First-principles data

compound  symmetry  system  functional  result  expt.
GeKNO  Pca2$_{1}$, no. 29  (100) surface plane, d$_{slab}$ = 8.6 Å  GAM  electron affinity 2.24 eV  -
IrMo$_{3}$RuW$_{3}$  R3, no. 146  neutral Ru$_{Ir}$, supercell of 32 atoms  v2-sregTM  density of states within about 0.4 eV of the Fermi level 1.004 states/eV per atom  -
PtS$_{2}$SnTe$_{2}$  Imm2, no. 44  Bi$_{Te}$ (next to 2 Pt and 1 Sn), 1/8 substitution  HSE03  density of states within about 0.4 eV of the Fermi level 0.182 states/eV per atom  -
BrTl  P6$_{3}$/mmc, no. 194  -  r²SCAN  computed smallest direct gap 2.415 eV  BrTl (Pm-3m): smallest direct gap = 3.05 eV (optical)